DFT results

Pb$_2$LiSe$_6$ (space group I4/mcm, #140) by r2SCAN+rVV10 => net moment 0.0 μB per atom
SnAuBa (space group Pnma, #62), (101)-oriented surface by DFT-PBE => work function 2.3 eV
Nb$_3$F$_7$ (space group P-6, #174) by DFT (r2SCAN) => volume 15 Å³ per atom
ErTmIr2 (space group Fm-3m) by DFT (r2SCAN) (remark: 4f moments left out; the magnetic order is undecided) => net moment 0.0 μB per atom
TlMoO$_6$P (space group Fddd, #70) by DFT (r2SCAN) => net moment 0.0 μB per atom
CuBi$_2$TlS$_4$ (space group Cm, #8) by DFT (r2SCAN) => net moment 0.0 μB per atom
sodium tin tribromide (space group R-3, #148) by r2SCAN+rVV10 => net moment 0.0 μB per atom
YOAt (space group R-3m, #166) by HSE06+D3 => net moment 0.0 μB per atom
WS$_2$ with 10^19.8 niobium dopant atoms per cubic centimetre, synthesized at 1100 °C with the anion share set to 0.83 by our DFT code (r2SCAN) (remark: in holes, at the solubility limit) => log10 of the doping limit per cm³ 20.87
NbN on nitride planes Al·Al·Al·Al·Ga·Al·Al·Al·Al·Al·Ga·Al on GaN at −1.3% strain, In in channel plane 2 by our DFT code (PBE) (remark: planes in order from the GaN) => sheet density 21.7 10¹²/cm², mean barrier height 1.57 eV, least buckling of a nitride plane 0.59 Å, depth of the electron gas 3.79 Å, subband splitting 0.949 eV
MOS structure (gate HfN, dielectric 2.5 nm HfO$_2$, IL 0.5 nm SiO$_2$) with 2 W at the contact plane, 3 C at the O plane and another 1 C at the second plane by drift-diffusion with the PBEsol/HSE06 barrier => threshold voltage 0.235 V, channel charge 7.47 10¹²/cm²
Be$_2$OsSi (space group F-43m, #216) by a learned potential, on a structure that the potential relaxed and DFT didn't => volume by a learned potential, on a structure that it relaxed and DFT didn't 10.85 Å³ per atom, formation energy by a learned potential, on a structure that it relaxed and DFT didn't 0.067 eV per atom, energy above rivals by a learned potential, on a structure that it relaxed and DFT didn't 467 meV per atom
Ca$_3$Si$_4$ (space group Immm, #71) by DFT (r2SCAN) => energy of formation -0.5 eV per atom [experiment: Ca3Si4 (P63/m): formation enthalpy -284.2 kJ/mol (powder, 298 K, Knudsen effusion mass spectrometry and microbalance)]
NiLa$_2$I (space group P6$_3$/mmc, #194) by r2SCAN+rVV10 => net moment 0.0 μB per atom
IrZnGa (space group Pnma) by DFT (r2SCAN) => net moment 0.0 μB per atom
RhYSb (space group Pnma, #62) by DFT (r2SCAN) => calculated band gap 0.0 eV
Ni$_2$ZrY (space group Pmmn, #59) by DFT (r2SCAN) => energy of formation -0.4 eV per atom
RhSiTe (space group P-3m1, #164) by r2SCAN+D4 => calculated band gap 0.0 eV
Ce3Ni2B2N3 (space group I4/mmm), (001) surface by r2SCAN+rVV10 => surface energy 1.2 J/m²
rock-salt indium(II) telluride, (100)-oriented surface by DFT-PBE => work function 4.5 eV
ZnAl2Se4 (space group I-4) by hybrid DFT (HSE06) => calculated least direct gap 3.30 eV [experiment: band gap 3.68 eV (single crystal, 10 K, direct, from A exciton series limit, E||c, excitonic reflection spectra)]
NbC on 2.4 nm HfO2 and 0.4 nm SiO2, cap plane with 1 Al and 2 Zr, oxygen plane with 3 vacant, contact plane with 4 vacant, second plane with 2 N by VASP (PBE) => threshold voltage 0.562 V, log10 of the gate leakage -6.37 A/cm², channel charge 2.31 10¹²/cm², effective work function 4.76 eV
ScBaNaSi$_2$O$_7$ (space group P2$_1$/m, #11) by a calculation of Eu²⁺'s light (r2SCAN+U ΔSCF and a learned potential's force constants) => width of Eu²⁺'s emission band at 300 K 442 meV
ThSr$_2$P$_2$ (space group P-3m1, #164), (0001)-oriented surface by r2SCAN+rVV10 => surface energy 0.5 J/m²
L10 AuCu, (001)-oriented surface by DFT-PBE => work function 4.8 eV
Zn$_2$Cs$_2$O$_3$ (space group C2/m, #12) by DFT (r2SCAN) => density 5.65 g/cm³, energy above competing phases 21 meV/atom, cohesive energy 3.29 eV/atom
BiPt$_4$Hf$_5$ (space group Pmmn, #59) by r2SCAN+rVV10 => density 15.45 g/cm³, energy above competing phases 48 meV/atom, cohesive energy 7.02 eV/atom, states at Fermi level 0.61 per eV per atom
PrNiH3 (space group Cmcm), compare: mixture by DFT (LDA) (remark: 4f moments left out) => largest moment on an atom in LDA 0.24 μB
Sr2(PO4)I (space group P21/c) by evGW0 from r2SCAN => least direct gap by evGW0 7.07 eV
Ba$_3$GeO (space group Pm-3m, #221), (110)-oriented surface by DFT-PBE => surface energy 0.3 J/m²
BaNa$_3$H$_5$ (space group Cmcm, #63) by DFT (r2SCAN) => energy of formation -0.4 eV per atom
AlBiBa$_2$O$_6$ (space group Fm-3m, #225) by DFT (r2SCAN) => volume 13 Å³ per atom